First-principles data

TiNb₃Co₄ (P4/mmm, tetragonal), +1% (001) biaxial strain; PBE; lattice constant a: 6.180 Å; lattice constant c: 3.010 Å; density: 8.122 g/cm³; mean distance to the nearest neighbour: 2.624 Å; shortest distance from Nb to its first shell of neighbours: 2.654 Å; longest distance from Nb to its first shell of neighbours: 3.090 Å
ScInAlN₃ (P3m1, trigonal), under biaxial strain of +1% in the (0001) plane, other dimensions fixed; WC; energy relative to the unstrained cell: 3.269 meV/atom; mean in-plane stress, positive in tension: 5.120 GPa
LuNi5 (P6/mmm), +1.2% biaxial strain in the (11-20) plane; PBEsol; volume: 13 Å³/atom; vs expt.: unstrained LuNi5 (P6/mmm): volume = 13.39 Å³/atom (diffraction)
SrTaRu₂Si₂ (P4mm, tetragonal); PBE; density: 7.233 g/cm³; mean distance to the nearest neighbour: 2.600 Å; lattice constant a: 4.100 Å; lattice constant c: 7.198 Å; mean distance from the Ta site to its 9 nearest neighbours: 2.796 Å
Sc5N4P (I4/m); PET-MAD-S 1.6 (machine-learned potential); elastic constant C44: 127.2 GPa
CaCuOS (Pmmm, orthorhombic); SCAN (remark: doubtful); density of states within about 0.2 eV of the Fermi level: 0.213 states/eV per atom
KNaFeF₄ (I4mm, tetragonal), under an applied pressure of 9 GPa; PBE0; net magnetic moment: 0.0 μB/atom
In3Al2As5 (R3m), +1% biaxial strain in the (0001) plane; PBEsol; energy relative to the unstrained cell: 2.006 meV/atom; mean in-plane stress, positive in tension: 1.232 GPa
NbRuSi (F-43m, cubic); PBEsol; elastic constant C11: 253.7 GPa; elastic constant C12: 171.4 GPa; elastic constant C44: 67.17 GPa; Poisson's ratio (Hill average): 0.373; longitudinal speed of sound in a polycrystal: 6.089 km/s; transverse speed of sound in a polycrystal: 2.740 km/s
AgSbOS (P3m1, trigonal); r²SCAN; theoretical band gap: 0.9 eV
matlockite-type CaFCl; PBE; elastic constant C33: 42.94 GPa; elastic constant C44: 27.70 GPa; Poisson's ratio (Hill average): 0.292; longitudinal speed of sound in a polycrystal: 5.080 km/s; transverse speed of sound in a polycrystal: 2.753 km/s; elastic Debye temperature: 350.9 K
ordered Ta₀.₂₅Nb₀.₇₅P (Pmm2, orthorhombic); PBEsol (remark: doubtful: the k-mesh, or the interpolation on it, may be too coarse); density of states within about 0.2 eV of the Fermi level: 0.110 states/eV per atom
Mg3Sb2 (P-3m1), -0.5% biaxial strain in the (11-20) plane; PBEsol; energy relative to the unstrained cell: 0.302 meV/atom; mean in-plane stress, positive in tension: -0.376 GPa
Ge₅Si (Imm2, orthorhombic); GFN1-xTB (tight binding) (remark: doubtful: the gap is so narrow that the bands may be inverted); mean electron effective mass: 0.28 m_e
Al₃B₅N₈ (Amm2, orthorhombic); MACE-MPA-0+D3(BJ) (machine-learned potential); volume: 10 Å³/atom
HfWTi₂Si₄ (Pm, monoclinic), under biaxial strain of +3% in the (001) plane, other dimensions fixed; PBEsol; mean distance to the nearest neighbour: 2.542 Å; shortest distance from Hf to its first shell of neighbours: 2.674 Å; longest distance from Hf to its first shell of neighbours: 2.832 Å
rock-salt lutetium monosulfide (Fm-3m, cubic), -2% (110) biaxial strain; PET-OMat-S (machine-learned potential); energy relative to the unstrained cell: 7.346 meV/atom; mean in-plane stress, positive in tension: -3.276 GPa
ScYN₂ (P3m1, trigonal); GW (G₀W₀@PBE); theoretical band gap: 2.2 eV
ordered Sn₀.₂Si₀.₈C (R3m, rhombohedral), -1.5% (0001) biaxial strain; LDA; volume: 11 Å³/atom
In₂GaAl₃Sb₆ (P3m1, trigonal); PBE; bulk modulus: 43 GPa
Ga2AlP3 (I-4m2), at 8 GPa; PBE (remark: without LO-TO splitting); highest zone-center phonon frequency: 476 cm-1
PtPdGe (P-62m, hexagonal); PBE; theoretical band gap: 0.0 eV
TiPtTe₄ (P2/m, monoclinic); r²SCAN; density of states within about 0.2 eV of the Fermi level: 0.452 states/eV per atom; spin polarisation near the Fermi level: 39.75 %; largest spin moment on one atom: 0.250 μB
Nb₂CGe (R-3m, rhombohedral); SevenNet-0 (machine-learned potential); lowest optical phonon at the zone centre (negative if imaginary): 125.6 cm⁻¹